Formula	Space group	System	Theory	Remark	Result	measured
Mg2AuGa2	C2/m	copper dopant on a gold site, substituted fraction x = 1/6	r2SCAN meta-GGA	-	density of states within about 0.4 eV of the Fermi level 0.283 states/eV per atom	-
ordered InP0.375Sb0.625	R3m	neutral indium vacancy (site 8 of 8), supercell size: 48 atoms	AM05	-	theoretical gap between filled and empty levels 0.000 eV	-
CuGeP2	I-42d	(110) surface, 5.6 Å thick film	optB88-vdW	-	work function 5.36 eV	-
Pd8SbTe2	-	(100)-oriented film, approximately 7 Å thick, indexed in the unit cell of the ordered structure	GGA-PBEsol	-	lattice constant a 4.102 Å; lattice constant b 6.255 Å; mean distance to the nearest neighbour 2.682 Å; height between the outermost atoms 5.742 Å	-
TaCuGe2	P4/nmm	neutral tantalum vacancy, relative to the pure elements, supercell of 32 atoms	SOGGA	doubtful: it includes the strain energy of another functional's geometry	formation energy 1.90 eV	-
CaCuO2	P4/mmm	-	HSEsol	-	density of states within about 0.4 eV of the Fermi level 0.132 states/eV per atom	-
K2CdPbO4	P2/m	neutral potassium vacancy (site 2 of 2), supercell size: 32 atoms	DD-RSH-CAM	-	theoretical widest gap near the Fermi level 1.908 eV; theoretical gap between filled and empty levels 0.000 eV; net spin moment of the cell 1 μB; largest spin moment on one atom 0.180 μB	-
VTe2	R3m	two-dimensional (2D) nanosheet, thickness of 4 layers	r2SCAN+rVV10	-	net magnetic moment 0.33 μB/atom	-
AgCuIn4	Cccm	-	r2SCAN+SOC	doubtful	density of states within about 0.4 eV of the Fermi level 0.338 states/eV per atom	-
A15 Mo3Sn	Pm-3n	Hf substituting for Mo, 1 in 24	GGA-PBEsol	-	density of states within about 0.4 eV of the Fermi level 0.559 states/eV per atom	-
WSi	P4/nmm	(001) surface, 11.2 Å thick film	PET-OMat-S (machine-learned potential)	-	surface energy 3.70 J/m2	-
Zn3S2Se	P3m1	-	GGA-PBEsol	-	volume 20.3 Å³/atom	-
Ti6Rh7Al16	Fm-3m	neutral Rh-on-Ti antisite, 29-atom cell, from the pure elements	rev-vdW-DF2	-	formation energy -0.22 eV	-
Co2Al3	I4/mmm	-	r2SCAN meta-GGA	-	theoretical band gap 0.00 eV	-
Y3PdAg2	P4/mmm	Au substituting for Pd, 1 in 4	vdW-DF-C09	doubtful: it includes the strain energy of another functional's geometry	substitution energy -0.05 eV	-
rhombohedral As2Te3	-	-	r2SCAN+D3(BJ)	-	lattice constant a 4.043 Å	a = 4.047, c = 29.492 Å (300 K, powder diffraction)
Hf2Ti2SnS10	C2/m	two-dimensional (2D) nanosheet, number of layers: 1	r2SCAN+D3(BJ)	-	cleavage energy 0.35 J/m2	-
Hf2TaSe4Te2	P3m1	P substituting for Te (next to 3 Hf), 1 in 8	r2SCAN+D3(BJ)	-	lattice constant a 3.713 Å; lattice constant c 19.23 Å; mean distance from the doped site to its 3 nearest neighbours 2.525 Å; change in volume per atom -1.325 %	-
InAl3As2Sb2	R3m	(11-20) surface, 10.6 Å thick film	r2SCAN+D3(BJ)-ATM	-	theoretical smallest direct gap 1.355 eV	-
MnGaSn	-	(001) film, about 12 Å thick	HISS	-	net magnetic moment 1.23 μB/atom	-
La4PdRh3	Cm	-	MACE-MPA-0 (machine-learned potential)	-	volume 24.5 Å³/atom	-
HfCuGaAl	Pmmm	-	rev-vdW-DF2	-	density of states within about 0.4 eV of the Fermi level 0.355 states/eV per atom	-
HfTaNbN3	P3m1	-	rev-vdW-DF2	-	density of states within about 0.4 eV of the Fermi level 0.272 states/eV per atom	-
LaRuFeP2	I-4m2	(100) surface, 9.8 Å thick film	HSE06 hybrid DFT	doubtful: it includes the strain energy of another functional's geometry	surface energy 1.82 J/m2	-